r2SCAN+rVV10 run on orthorhombic scandium monogermanide (ScGe) [No. 63], (010) face finished: work function = 2.85 eV
r2SCAN run on monoclinic MnFeSi₂ [No. 4], (102) face finished: work function = 4.45 eV
r2SCAN+rVV10 run on D019 WIr₃, (0001) face finished: work function = 5.52 eV
r2SCAN run on monoclinic Pt₄B₃ [No. 15], (101̄) face finished: work function = 5.13 eV
r2SCAN run on orthorhombic Hf₄PdCu [No. 65], (100) face finished: work function = 3.88 eV
r2SCAN run on rhombohedral TiVC₂ [No. 166], (101̄4) face finished: work function = 4.11 eV
r2SCAN run on Zr3C2N [P-3m1], (10-12) surface finished: work function = 3.05 eV
r2SCAN run on monoclinic Zr₂PtSi₂ [No. 12], (112) face finished: work function = 4.48 eV
r2SCAN run on orthorhombic Rh₃Sn₄ [No. 62], (011) face finished: work function = 4.50 eV
r2SCAN run on Heusler ScCu2In [Fm-3m], (211) surface finished: work function = 3.91 eV
r2SCAN+rVV10 run on monoclinic CuSn₂Sb₃ [No. 9], (010) face finished: work function = 4.58 eV
r2SCAN run on tetragonal CaNi₂Ge₂ [No. 139], (001) face, NM calculation finished: work function = 2.39 eV
r2SCAN run on face-centered cubic palladium, (100) face finished: work function = 5.08 eV [observed: work function 5.48 eV ((100) face, from a review of measurements)]
r2SCAN run on rhombohedral Co₃Ru₄ [No. 166], (101̄0) face finished: work function = 4.68 eV
r2SCAN+rVV10 run on orthorhombic Ba₃In₄Bi₄ [No. 71], (015) face finished: work function = 3.38 eV
r2SCAN run on tetragonal TiNiRh₂ [No. 123], (111) face, NM calculation finished: work function = 4.79 eV
r2SCAN run on Li8In3 [R-3m], (01-12) surface finished: work function = 3.09 eV
r2SCAN run on hexagonal MgPdCd [No. 194], (112̄0) face finished: work function = 4.12 eV
r2SCAN run on orthorhombic SrSc₂Pt₃ [No. 62], (201) face finished: work function = 2.53 eV
r2SCAN+rVV10 run on InAs [P4/nmm], (001) surface finished: work function = 5.50 eV [observed: InAs (F-43m): work function 4.55 eV (300 K, photoelectric emission)]
r2SCAN+rVV10 run on Nb2C [Pnma], (011) surface finished: work function = 3.90 eV
r2SCAN run on tetragonal BaCu₂Sb₂ [No. 129], (100) face finished: work function = 3.87 eV
r2SCAN run on orthorhombic YPd₂Cu₂Ag [No. 44], (010) face finished: work function = 3.89 eV
r2SCAN run on tetragonal Zr₅Ga₃ [No. 140], (321) face finished: work function = 3.85 eV